Calculated properties

With GGA-PBE, we obtain for La<sub>2</sub>TiAlS<sub>6</sub> (space group #123) an E<sub>f</sub> of -1.5 eV atom⁻¹.

With revPBE, we obtain for In<sub>2</sub>GaAs<sub>3</sub> (space group #44) (remark: doubtful: it includes the strain energy of another functional's geometry) an E<sub>f</sub> of -0.3 eV atom⁻¹.

Calculations on In<sub>3</sub>GaP<sub>2</sub>As<sub>2</sub> (space group #25) with PBEsol+D3(BJ) (remark: doubtful: it includes the strain energy of another functional's geometry) yield an E<sub>f</sub> of -0.2 eV atom⁻¹.

With GGA-PBE, we obtain for ZrN (zirconium mononitride) (space group #187) an E<sub>f</sub> of -1.4 eV atom⁻¹. Experiment gives ZrN (Fm-3m) a formation enthalpy of -372 kJ/mol (298 K).

With GGA-PBEsol, we obtain for HfTi<sub>3</sub>Si<sub>8</sub> (space group #21) an E<sub>f</sub> of -0.6 eV atom⁻¹.

With GGA-PBEsol, we obtain for Ga<sub>2</sub>AsBi (space group #115) an E<sub>f</sub> of -0.1 eV atom⁻¹.

Calculations on ZrSiO4 (space group I41md) with SevenNet-0+D3(BJ) (machine-learned potential) yield an E<sub>f</sub> of -2.9 eV atom⁻¹. In experiments on ZrSiO4 (zircon, I41/amd), the formation enthalpy is -2033.4 kJ/mol (298 K).

With DFT-LDA, we obtain for PtRu<sub>2</sub>CoSi<sub>4</sub> (space group #6) an E<sub>f</sub> of -0.6 eV atom⁻¹.

Calculations on InScN<sub>2</sub> (space group #156) with GGA-PBEsol yield an E<sub>f</sub> of -0.9 eV atom⁻¹.

With SevenNet-0 (machine-learned potential), we obtain for ZnCdAl (space group #99) an E<sub>f</sub> of 0.1 eV atom⁻¹.

With PET-OMat-S (machine-learned potential), we obtain for In4AlP5 (space group Imm2) an E<sub>f</sub> of -0.3 eV atom⁻¹.

Calculations on Co<sub>2</sub>NCl (space group #115) with GGA-PBE yield an E<sub>f</sub> of 0.1 eV atom⁻¹.

With PW91, we obtain for TaW<sub>2</sub>MoN<sub>4</sub> (space group #38) (remark: doubtful: it includes the strain energy of another functional's geometry) an E<sub>f</sub> of -0.5 eV atom⁻¹.

With r2SCAN+rVV10, we obtain for ZrTiGe2 (space group Pmma) (remark: doubtful: it includes the strain energy of another functional's geometry) an E<sub>f</sub> of -0.6 eV atom⁻¹.

Calculations on RuV2NbO8 (space group Cmmm) with GGA-PBEsol yield an E<sub>f</sub> of -2.3 eV atom⁻¹.

With GGA-PBE, we obtain for HfZrC<sub>2</sub> (space group #123) an E<sub>f</sub> of -1.0 eV atom⁻¹.

Calculations on Ga<sub>5</sub>AlAs<sub>6</sub> (space group #146) with PET-MAD-S 1.6 (machine-learned potential) yield an E<sub>f</sub> of -0.5 eV atom⁻¹.

With GGA-PBEsol, we obtain for In<sub>2</sub>Ga<sub>2</sub>P<sub>3</sub>Bi (space group #8) an E<sub>f</sub> of -0.1 eV atom⁻¹.

With PET-OMAD-S (machine-learned potential), we obtain for PbSi<sub>2</sub>C<sub>2</sub>Sn (space group #156) an E<sub>f</sub> of 0.4 eV atom⁻¹.

Calculations on Fe5Mn3 (space group Im-3m) with MACE-MPA-0 (machine-learned potential) yield an E<sub>f</sub> of 0.1 eV atom⁻¹.

Calculations on Ta5NbC6 (space group Cmmm) with GGA-PBE yield an E<sub>f</sub> of -0.7 eV atom⁻¹.

With r²SCAN, we obtain for HfZrO<sub>4</sub> (hafnium zirconate) (space group #65) an E<sub>f</sub> of -3.8 eV atom⁻¹.

Calculations on Hf<sub>3</sub>MoN<sub>4</sub> (space group #44) with r²SCAN yield an E<sub>f</sub> of -1.6 eV atom⁻¹.

Calculations on ZrTi2N3 (space group Immm) with GGA-PBEsol yield an E<sub>f</sub> of -1.9 eV atom⁻¹.

Calculations on SnPtS<sub>2</sub>Se<sub>2</sub> (space group #10) with DFT-LDA yield an E<sub>f</sub> of -0.5 eV atom⁻¹.

Calculations on LaPd<sub>5</sub> (space group #191) with GGA-PBEsol yield an E<sub>f</sub> of -0.5 eV atom⁻¹.

With LAK, we obtain for HfNb<sub>2</sub>TiO<sub>8</sub> (space group #35) (remark: doubtful: it includes the strain energy of another functional's geometry) an E<sub>f</sub> of -3.1 eV atom⁻¹.

With GGA-PBE, we obtain for IrPtAl<sub>2</sub> (space group #123) an E<sub>f</sub> of -0.9 eV atom⁻¹.

Calculations on ScInAl2N4 (space group P2/m) with WC (remark: doubtful: it includes the strain energy of another functional's geometry) yield an E<sub>f</sub> of -1.2 eV atom⁻¹.

Calculations on W<sub>2</sub>STe<sub>3</sub> (space group #156) with rev-vdW-DF2 yield an E<sub>f</sub> of -0.2 eV atom⁻¹.

Calculations on SnCdO2 (space group P21/m) with PBEsol+D3(BJ) yield an E<sub>f</sub> of -1.2 eV atom⁻¹.

Calculations on MgZnO<sub>2</sub> (space group #141) with MACE-MPA-0 (machine-learned potential) yield an E<sub>f</sub> of -2.1 eV atom⁻¹.